1. rhombohedral PtCo3Si4 (space group R3), +2% uniaxial strain along [0001]: PBE average lateral strain -0.635 %
2. orthorhombic BiSr (space group Cmcm): PBEsol largest Sr–ligand distance in the first coordination shell 4.026 angstrom
3. rhombohedral FeNi3 (space group R-3m), +1% biaxial strain in the (0001) plane: SevenNet-0 (machine-learned potential) volume per atom 11 Å3/atom [measured: unstrained FeNi3 (Pm-3m): volume = 11.14 Å³/atom (diffraction)]
4. cubic Ag2SeBr6 (space group Fm-3m): HSE06@PBE computed lowest direct bandgap 2.091 eV
5. monoclinic Co2PtSnO4 (space group C2/m), +0.8% biaxial strain in the (001) plane: PBE D(E) averaged from about 0.2 eV below to about 0.2 eV above EF 0.246 states/eV per atom
6. ε-Fe, +3.38% shear strain between [1-100] and [11-20]: RPBE D(E) averaged from about 0.2 eV below to about 0.2 eV above EF 1.327 states/eV per atom, Fermi-surface average of vF 3.432 10⁵ m/s, elastic strain energy 6.437 meV atom⁻¹, τ_shear 5.767 GPa
7. trigonal ordered Cd0.5Zn0.5S (space group P3m1), on the lattice of CdZnSe2: PBEsol single-crystal elastic constant C33 79.31 GPa, single-crystal elastic constant C44 21.11 GPa
8. Ru2PtNi (space group P3m1): WC formation energy per atom 0.0 eV atom⁻¹
9. ordered In0.5Ga0.5S, ultrathin sheet, on the lattice of InGaSe2: PBE electron affinity 5.0 eV
10. Sb2GaPAs2 (space group Imm2): PBEsol formation energy per atom 0.2 eV atom⁻¹
11. monoclinic ordered Sn0.5Si0.5O2 (space group P2), -2% uniaxial strain along [010]: PBEsol elastic strain energy 0.795 meV atom⁻¹, uniaxial normal stress (compression negative) -0.622 GPa
12. GeSiO4 (space group F-43m): r2SCAN (remark: doubtful: it includes the strain energy of another functional's geometry) formation energy per atom -2.3 eV atom⁻¹
13. cubic BeAu (space group Pm-3m): r2SCAN volume per atom 13 Å3/atom [measured: BeAu (P213): volume = 12.71 Å³/atom (diffraction)]
14. monoclinic ordered Sn0.625Si0.375 (space group Cm), +1.5% shear strain between [010] and [001]: r2SCAN elastic strain energy 0.747 meV atom⁻¹, τ_shear 0.554 GPa
15. cubic perovskite NbSrO3 (space group Pm-3m): PW91 (remark: doubtful) D(E) averaged from about 0.2 eV below to about 0.2 eV above EF 0.252 states/eV per atom
16. monoclinic Ta2HfSrO8 (space group Cm), -1.5% biaxial strain in the (001) plane: PBEsol hole effective mass (harmonic mean over directions) 2.086 m0, elastic strain energy 4.648 meV atom⁻¹, mean in-plane stress σ∥ (positive = tensile) -3.465 GPa
17. trigonal MoWTaC3 (space group P3m1): r2SCAN volume per atom 11 Å3/atom
18. monoclinic MoTi3Si3Ge (space group Pm), -1% uniaxial strain along [100]: PET-MAD-S 1.6 (machine-learned potential) volume per atom 15 Å3/atom
19. trigonal Co2CdMgO4 (space group P3m1): PBE (remark: not the ground state) volume per atom 13 Å3/atom
20. Cd4HgTe5 (space group Cm): vdW-DF-C09 volume per atom 34 Å3/atom
21. monoclinic ordered InP0.6As0.4 (space group Cm), -1.5% uniaxial strain along [001]: HSE06 computed lowest direct bandgap 0.909 eV [measured: InP0.6As0.4 (alloy, F-43m): band gap = 0.93 eV (film, 4 K, photoluminescence)]
22. InNa3Se2 (space group Pmmm), at 0.5 GPa: r2SCAN (remark: doubtful: the k-mesh, or the interpolation on it, may be too coarse) volume per atom 31 Å3/atom
23. MoSSe, sheet, -2% biaxial strain in its plane: PBEsol computed lowest direct bandgap 1.948 eV
24. orthorhombic FeMg3F8 (space group Cmmm), +5.4% shear strain between [010] and [100]: TPSS net magnetic moment μ 0.3 μ_B/atom